r²SCAN predicts that Na2MgSn in P63/mmc has a crystal density of 2.85 g/cm³, an energy above the convex hull of competing phases of -39 meV atom⁻¹ and a cohesive energy of the solid of 2.07 eV atom⁻¹.
r2SCAN, from the Fermi surface predicts that LiSc2Os in Fm-3m has a ⟨ħω_p⟩ of 4.36 eV.
HSE06 with spin-orbit coupling where it matters, at 300 K predicts that PtSi3P2 in P1 has a m*_DOS,h (HSE06) of 0.49 m₀.
r²SCAN gives KLuZnTe3 in Cmcm an incompressibility of 22 GPa.
anisotropic Eliashberg theory in r2SCAN predicts that Sc2BC2 in I4/mmm has a Tc within anisotropic Migdal-Eliashberg theory at the r2SCAN level of 0.0 K.
r²SCAN gives Ho2MnOs3 in R-3m a volume of 17.7 Å³ per atom.
r2SCAN+rVV10 gives an Y5AuTe4(310) slab in I4/m a γ_surf of 0.75 J/m2.
r²SCAN gives Y3Sn in P42/n a ΔHf of -0.53 eV atom⁻¹.
PBEsol gives Pr5Si4 in P4_12_12 (remark: 4f moments left out) a net spin moment of 0.00 μB per atom.
r²SCAN gives GaTa4Te4Se4 in F-43m a crystal density of 8.17 g/cm³, an energy above the convex hull of competing phases of -7 meV atom⁻¹, a cohesive energy of the solid of 4.83 eV atom⁻¹ and a Fermi-level density of states of 0.71 per eV per atom.
RPBE gives alpha-Zn3(PO4)2 in C2/c (compare: elements) a volume V from the Hammer–Hansen–Nørskov functional (RPBE) of 14.37 Å³ per atom and a formation energy computed using the RPBE functional of -1.809 eV atom⁻¹. In experiments on it, the volume is 12.80 Å³/atom (diffraction). In experiments on Zn3(PO4)2 (phase not stated), the formation enthalpy is -2892 kJ/mol (298 K).
r2SCAN+rVV10 gives RbSrNb2O6 in P4/mmm a crystal density of 5.79 g/cm³, an energy above the convex hull of competing phases of -30 meV atom⁻¹, a cohesive energy of the solid of 6.35 eV atom⁻¹ and a Fermi-level density of states of 0.18 per eV per atom.